WC run on rhombohedral ordered AlAs0.5Sb0.5(11-20) (space group R3m, rhombohedral), 4.2 Å film finished: E_vac − E_CBM = 3.65 eV
DFT (r2SCAN) run on α-Ta2C, V_{C}^{×}, 27-atom cell, C-rich (remark: doubtful) finished: formation enthalpy = 3.34 eV
HSE06@PBE run on monoclinic Hf3SSe5 (space group Cm, monoclinic), 2D form, 1 layer finished: E_vac − E_CBM = 4.64 eV
hybrid DFT (HSE06) run on rhombohedral InZnGaO4 (space group R3m, rhombohedral) finished: theoretical largest energy gap near the Fermi level = 3.019 eV, theoretical HOMO-LUMO gap = 3.019 eV; vs measured: InZnGaO4 (R-3m): band gap 3.27 eV (powder, optical gap)
DFT (r2SCAN) run on orthorhombic Nb3TaAsP3 (space group Pmm2, orthorhombic), S_{P} (next to 6 Nb), 16.7% S (remark: doubtful: the average over energy may be far from the value at the Fermi level itself, and can even change the other way) finished: average DOS within approximately ±0.4 eV of the Fermi level = 0.270 states/eV per atom
DFT-PBE run on monoclinic Sn2Ni3Sb2(110) (space group C2/m, monoclinic), 11.3 Å film finished: workfunction = 4.32 eV
DFT-PBE run on orthorhombic Zr2SrBaO6 (space group Cmmm, orthorhombic) finished: unit-cell edge length a = 8.322 angstrom, lattice parameter b = 8.376 angstrom, unit-cell parameter c = 4.219 angstrom, density ρ = 5.685 g/cm3, mean distance to the closest neighbouring atom = 2.238 angstrom, mean separation ⟨d⟩ between zirconium and its 6 closest neighbors = 2.110 angstrom
PBE+SOC run on HfSi2, (001) film, about 9 Å thick, with Ta for the outermost Hf finished: theoretical energy band gap = 0.00 eV
rVV10 run on monoclinic MnPS3 (space group C2/m, monoclinic), 2D form, 1 layer (remark: not the ground state) finished: E_vac − E_VBM = 5.43 eV
DFT-PBEsol run on tetragonal NiCoIrSi6(100) (space group I4mm, tetragonal), 5.7 Å film finished: average DOS within approximately ±0.2 eV of the Fermi level = 0.387 states/eV per atom
PBE+D3(BJ) run on monoclinic SnZrTe4 (space group P2/m, monoclinic), 2D form, 1 layer finished: cleaving energy = 0.45 J/m2
DFT (LDA) run on orthorhombic AlIn2As3(010) (space group Imm2, orthorhombic), 18.9 Å film finished: E_vac − E_VBM = 5.15 eV
MACE-MPA-0 (machine-learned potential) run on orthorhombic Al2RbCsAs2O7 (space group Imm2, orthorhombic) finished: bulk elastic modulus = 44 GPa
WC run on trigonal Co2Ru (space group P-3m1, trigonal) (remark: not the ground state) finished: theoretical energy band gap = 0.00 eV
DFT (r2SCAN) run on ZrWC (space group P3m1), (11-20) surface, 6.3 Å film finished: workfunction = 3.22 eV
DFT (r2SCAN) run on orthorhombic NbTiO4 (space group Cmmm, orthorhombic) finished: average DOS within approximately ±0.2 eV of the Fermi level = 0.560 states/eV per atom